Relaxed structures from a DFT study of Li on As's site in As2Se3 (P21/c)

They can include metastable forms and reference structures, such as a clean host or a free molecule. Learned potentials proposed many of the starting structures, and made any amorphous part.

A periodic cell (As23LiSe36, charge +1, net moment 1 μB), relaxed in DD-RSH-CAM with forces of up to 0.13 eV/Å left:
60
Lattice="0 9.9959 0 0.1042 0 12.0943 12.9675 0 0.0064" pbc="T T T"
As 8.082 6.747 0.197
As 3.766 6.812 0.158
As 12.484 6.799 0.213
Se 0.06 8.917 1.125
Se 8.749 8.791 1.214
Se 4.423 8.851 1.192
Se 1.857 2.027 1.376
Se 6.286 2.075 1.498
Se 10.567 2.076 1.485
Se 2.208 6.048 1.862
Se 6.534 5.964 1.883
Se 10.955 5.977 1.893
As 1.624 8.172 2.817
As 5.972 8.078 2.866
As 10.338 8.076 2.872
As 0.466 3 3.136
As 4.899 3.056 3.233
As 9.177 3.033 3.258
Se 12.89 0.893 4.112
Se 8.631 0.923 4.248
Se 4.292 0.961 4.213
Se 0.287 7.13 4.564
Se 4.572 7.096 4.589
Se 8.97 7.067 4.606
Se 2.039 3.77 4.818
Se 6.464 3.804 4.895
Se 10.795 3.806 4.852
As 2.698 1.723 5.886
As 7.104 1.757 5.929
As 11.563 1.821 5.935
As 10.391 8.205 6.21
As 1.659 8.294 6.206
As 5.97 8.267 6.198
Se 0.166 3.058 7.187
Se 2.308 6.241 7.217
Se 6.647 6.23 7.236
Se 11.042 6.157 7.227
Se 4.092 2.926 7.499
Se 8.511 2.905 7.552
Se 8.848 9.039 7.921
Se 4.47 9.081 7.914
Se 0.139 9.056 7.965
As 8.202 6.935 8.921
As 12.596 6.904 8.896
As 3.871 6.982 8.901
As 7.063 1.974 9.238
As 2.762 2.042 9.307
Li 10.559 0.141 9.781
Se 6.514 4.079 10.241
Se 10.89 3.911 10.319
Se 2.304 4.173 10.318
Se 12.371 2.12 10.437
Se 11.098 7.776 10.62
Se 6.839 7.944 10.648
Se 2.497 7.996 10.624
Se 4.348 1.242 10.929
Se 8.552 1.204 10.992
As 9.274 3.25 12.01
As 5.013 3.273 11.976
As 0.728 3.466 11.997

A periodic cell (As23LiSe36), relaxed in DD-RSH-CAM:
60
Lattice="0 9.9959 0 0.1042 0 12.0943 12.9675 0 0.0064" pbc="T T T"
As 0.824 3.547 0.063
As 3.804 6.838 0.134
As 12.456 6.755 0.147
As 8.119 6.748 0.165
Se 0.049 8.85 1.12
Se 8.792 8.787 1.187
Se 4.477 8.871 1.174
Se 2.084 2.054 1.46
Se 6.25 2.074 1.521
Se 10.478 2.006 1.552
Se 6.564 5.955 1.849
Se 10.954 5.918 1.855
Se 2.299 6.049 1.855
As 6.013 8.067 2.844
As 1.634 8.16 2.803
As 10.343 8.005 2.856
As 0.594 2.982 3.168
As 4.826 3.068 3.24
As 9.091 3.045 3.252
Se 0.075 0.84 4.047
Se 8.405 0.926 4.154
Se 4.242 0.968 4.241
Se 0.321 7.083 4.539
Se 8.964 6.962 4.56
Se 4.605 7.091 4.563
Se 10.769 3.646 4.841
Se 2.083 3.821 4.852
Se 6.368 3.83 4.921
As 11.41 1.537 5.767
As 2.645 1.777 5.913
As 6.991 1.754 5.906
As 10.4 8.077 6.179
As 1.645 8.264 6.215
As 6.007 8.256 6.178
Se 11.003 6.031 7.24
Se 2.363 6.215 7.201
Se 6.648 6.223 7.237
Se 12.624 2.38 7.536
Se 4.062 2.948 7.533
Se 8.447 2.936 7.513
Se 8.873 9.002 7.841
Se 0.085 8.957 7.934
Se 4.504 9.088 7.885
Li 10.457 1.677 8.76
As 12.566 6.816 8.896
As 8.227 6.942 8.902
As 3.897 6.995 8.882
As 7.037 1.982 9.249
As 2.741 2.043 9.33
Se 6.534 4.083 10.262
Se 2.332 4.192 10.304
Se 11.088 3.688 10.442
Se 11.154 7.839 10.594
Se 6.864 7.948 10.628
Se 2.51 7.998 10.602
Se 8.67 1.148 10.833
Se 4.37 1.25 10.924
Se 12.552 1.946 10.992
As 9.283 3.147 12.006
As 5.005 3.282 11.985

A periodic cell (As23LiSe36, charge -2), relaxed in DD-RSH-CAM:
60
Lattice="0 9.9959 0 0.1042 0 12.0943 12.9675 0 0.0064" pbc="T T T"
As 12.333 6.753 0.13
As 3.743 6.73 0.172
As 8.122 6.796 0.158
Se 0.08 8.813 1.163
Se 4.375 8.79 1.186
Se 8.729 8.866 1.166
Se 6.221 2.001 1.448
Se 2.049 2.012 1.481
Se 10.616 2.022 1.505
Se 2.205 5.923 1.852
Se 6.591 5.978 1.855
Se 10.817 5.995 1.859
As 1.586 8.03 2.847
As 5.958 8.069 2.844
As 10.288 8.113 2.843
As 0.666 3.005 3.146
As 4.787 2.969 3.178
As 9.193 3.005 3.185
Se 0.049 0.927 4.153
Se 8.516 0.924 4.185
Se 4.275 0.907 4.269
Se 0.227 7.014 4.584
Se 4.613 7.039 4.58
Se 8.915 7.089 4.568
Se 2.245 3.826 4.786
Se 6.37 3.812 4.807
Se 10.734 3.74 4.854
As 11.516 1.74 5.93
As 2.685 1.813 5.938
As 7.027 1.798 5.875
As 1.608 8.189 6.207
As 5.98 8.218 6.213
As 10.321 8.225 6.2
Se 6.677 6.184 7.239
Se 10.91 6.167 7.246
Se 2.258 6.146 7.254
Se 12.848 2.871 7.453
Se 8.464 2.981 7.451
Se 4.084 2.937 7.559
Se 0.111 9.018 7.912
Se 4.444 8.995 7.91
Se 8.787 9.061 7.887
As 3.839 6.889 8.9
As 12.446 6.927 8.934
As 8.226 6.965 8.915
As 2.612 1.943 9.271
As 7.224 1.969 9.251
Li 11.367 2.152 9.386
Se 2.128 4.047 10.262
Se 6.541 4.017 10.281
Se 11.06 4.345 10.576
Se 2.482 7.912 10.629
Se 6.818 7.948 10.628
Se 11.125 8.046 10.629
Se 9.04 1.333 10.697
Se 13.053 1.081 10.866
Se 4.28 1.168 10.862
As 0.564 3.064 11.919
As 4.943 3.175 11.924
As 9.464 3.348 11.957

A periodic cell (As23LiSe36, charge -1, net moment 1 μB), relaxed in DD-RSH-CAM:
60
Lattice="0 9.9959 0 0.1042 0 12.0943 12.9675 0 0.0064" pbc="T T T"
As 3.722 6.762 0.148
As 12.316 6.77 0.107
As 8.1 6.803 0.152
Se 0.013 8.841 1.125
Se 4.373 8.807 1.179
Se 8.714 8.861 1.182
Se 1.921 1.978 1.42
Se 6.287 2.027 1.469
Se 10.654 2.044 1.518
Se 2.165 5.965 1.818
Se 6.566 5.966 1.837
Se 10.813 5.985 1.84
As 1.569 8.077 2.798
As 5.947 8.053 2.834
As 10.277 8.09 2.846
As 0.585 2.966 3.158
As 4.888 3.001 3.197
As 9.303 3.007 3.263
Se 0.054 0.871 4.189
Se 4.331 0.921 4.242
Se 8.603 0.925 4.229
Se 0.233 7.033 4.539
Se 4.595 7.042 4.571
Se 8.91 7.043 4.564
Se 2.167 3.788 4.795
Se 6.457 3.811 4.839
Se 10.847 3.688 4.972
As 2.776 1.79 5.915
As 7.104 1.79 5.914
As 11.525 1.618 5.976
As 1.62 8.193 6.173
As 5.98 8.218 6.19
As 10.313 8.198 6.181
Se 2.264 6.155 7.226
Se 6.66 6.197 7.247
Se 10.897 6.159 7.263
Se 4.186 2.984 7.505
Se 8.517 2.99 7.512
Se 12.832 2.677 7.636
Se 0.108 9.008 7.878
Se 4.439 9.015 7.877
Se 8.79 9.062 7.864
As 3.832 6.921 8.88
As 12.441 6.941 8.93
As 8.213 6.981 8.917
As 2.803 1.96 9.231
As 7.198 2.003 9.284
Li 10.963 2.206 9.344
Se 2.211 4.041 10.258
Se 6.547 4.072 10.29
Se 10.955 4.37 10.548
Se 13.018 1.218 10.587
Se 2.472 7.943 10.602
Se 6.811 7.98 10.625
Se 11.099 8.051 10.611
Se 8.927 1.332 10.821
Se 4.395 1.192 10.877
As 0.573 3.141 11.842
As 5.001 3.211 11.957
As 9.427 3.385 12.019
